PBEsol+SOC run on tetrataenite (FeNi) finished: magnetization M = 1.60 μB per atom; vs experiment: Fe0.5Ni0.5 (alloy, Fm-3m): saturation moment per atom = 1.69 μB (experimental value quoted from Swartzendruber et al.)